ZnCd4S4Se (space group P1) by B1WC → calculated bandgap energy 2.0 eV
WS2 (space group P-6m2), at 4.5 GPa by HSEsol → calculated bandgap energy 1.6 eV; vs experiment: WS2 (P-6m2): optical gap 2.0 eV (film, 1 layer, photoluminescence)
orthorhombic ZnSiN2, +3% shear strain between [001] and [100] by PBEsol → calculated bandgap energy 3.4 eV
MoPd7 (space group I4/mmm) by PBEsol → calculated bandgap energy 0.0 eV
CdHgS2 (space group Pna21), +0.75% biaxial strain in the (001) plane by DD-r²SCANH+SOC → calculated bandgap energy 1.5 eV
V2Ru (space group P-3m1) by HSEsol → calculated bandgap energy 0.0 eV
MnCo4Al2In (space group Pmmm) by HSE06 → calculated bandgap energy 0.0 eV
Ge3SiC4 (space group P-6m2), +1% uniaxial strain along [11-20] by rev-vdW-DF2 → calculated bandgap energy 1.4 eV
MgTa2S4 (space group Imm2), at 16 GPa by TPSSh → calculated bandgap energy 0.6 eV
Y4LuP5 (space group I4/m), +3% biaxial strain in the (001) plane, other dimensions held by HSE06 → calculated bandgap energy 0.0 eV
NS2 (space group P42nm), at 8 GPa by r²SCANh → calculated bandgap energy 1.5 eV
Ti7Mn2 (space group C2/m), +1.6% biaxial strain in the (001) plane by PBEsol → calculated bandgap energy 0.0 eV
SrPbW2Se8 (space group I-4) by r²SCAN+rVV10 → calculated bandgap energy 0.9 eV
BaMnNiAs2 (space group I-4m2), spins 120° spiral by PBEsol → calculated bandgap energy 0.0 eV
SnGeSeTe (space group R3m) by HSE06 → calculated bandgap energy 0.4 eV
BaCo2Ga5 (space group Immm) by r²SCAN → calculated bandgap energy 0.0 eV
BaCaSnO4 (space group Cmc21) by r²SCAN0 → calculated bandgap energy 5.4 eV
PbCd2Se3 (space group C2/c) by HSE06 → calculated bandgap energy 0.5 eV
Sb2Se2Te (space group R3m), +2.4% shear strain between [11-20] and [0001] by Hartree-Fock → calculated bandgap energy 4.6 eV
AlB3P4 (space group R3m) by HSE06 → calculated bandgap energy 0.6 eV
Sr2CaTl2As4 (space group C2/m) by r²SCAN → calculated bandgap energy 0.0 eV
C14H24Si2 (space group C2/m), at 1 GPa by HSE06+D3 → calculated bandgap energy 5.6 eV
15R-ZnS by HISS → calculated bandgap energy 3.9 eV; vs experiment: ZnS (β, zincblende, F-43m): band gap 3.84 eV
FeCo3Si2 (space group C2/m), at 5 GPa by HSE06 → calculated bandgap energy 0.0 eV